Calculated properties

When PbTaNO₂ (P4/mmm, no. 123) (in the BaTaNO₂ lattice) is calculated with GW (G₀W₀@PBE), the calculated energy gap is 1.1 eV.
Experiment gives Cd0.25Zn0.75O (alloy, P63mc) a band gap of 2.46 eV (film, near-band-edge luminescence). We ran WC on ordered Cd₀.₂₅Zn₀.₇₅O (P4̄m2, no. 115) and found that its calculated energy gap is 0.2 eV.
We ran HSE06+D3(BJ) on C₄H₆Cl₁₀Si₄ (P1̄, no. 2) and found that its calculated energy gap is 6.5 eV.
When MnRhCoAl (F4̄3m, no. 216) is calculated with HSE06, the calculated energy gap is 0.0 eV.
When Ba2InP2 (Cmc21) (+1.5% biaxial strain in the (001) plane) is calculated with HSE06, the calculated energy gap is 0.0 eV.
We ran LDA+SOC on CdPtPd₂ (P4/mmm, no. 123) and found that its calculated energy gap is 0.0 eV.
We ran RS-DDH on TlNO₂ (P3₁21, no. 152) ((0001) plane strained biaxially by +1.2%) and found that its calculated energy gap is 3.9 eV.
When SrMgAl₄ (P6/mmm, no. 191) (in the SrMgGa₄ lattice) is calculated with HSE06, the calculated energy gap is 0.0 eV.
We ran LDA on VAu (P2₁/m, no. 11) and found that its calculated energy gap is 0.0 eV.
We ran PBEsol+DMFT on ordered VSi₀.₅Ge₀.₅ (Pmc2₁, no. 26) and found that its calculated energy gap is 0.0 eV.
We ran HSEsol on MgCr5Te8 (F-43m) and found that its calculated energy gap is 0.0 eV.
When MnNiSeS (Pmm2) is calculated with rSCAN, the calculated energy gap is 0.0 eV.
When ZrSnPtS6 (P3m1) (+0.5% biaxial strain in the (0001) plane) is calculated with revTPSS, the calculated energy gap is 0.8 eV.
We ran PBEsol+SOC on LaCeCu₂Si₂ (P6̄m2, no. 187) and found that its calculated energy gap is 0.0 eV.
When PbHg₃STe₃ (Pmm2, no. 25) is calculated with HSE06, the calculated energy gap is 1.1 eV.
When NiCo₃Ge₃Si (R3, no. 146) is calculated with optB86b-vdW, the calculated energy gap is 0.0 eV.
We ran HSE06 on ordered Ge₀.₅Sn₀.₅HfC (I4̄m2, no. 119) and found that its calculated energy gap is 0.0 eV.
In experiments on Mg0.5Zn0.5O (alloy), the band gap is 4.5 eV (film, metastable solid solution). When MgZnO2 (C2/m) (-1.5% biaxial strain in the (001) plane) is calculated with PBEsol, the calculated energy gap is 2.2 eV.
When α-NbPt₃ ((100) plane strained biaxially by -1%) is calculated with PBEsol, the calculated energy gap is 0.0 eV.
When La₂Ni₃MnGe₄ (P4̄m2, no. 115) is calculated with HSE06, the calculated energy gap is 0.0 eV.
When WGeO₄ (Pnna, no. 52) ((001) plane strained biaxially by -2%) is calculated with sX-LDA, the calculated energy gap is 1.4 eV.
When WMo₂S₅Te (P3m1, no. 156) is calculated with HSE12, the calculated energy gap is 0.5 eV.
When MgCuGaTe₃ (Cm, no. 8) (in the MgCuInTe₃ lattice) is calculated with r2SCAN, the calculated energy gap is 0.5 eV.
We ran r2SCAN on MoCo₃SiGe₃ (P1, no. 1) (P = 2.5 GPa) and found that its calculated energy gap is 0.0 eV.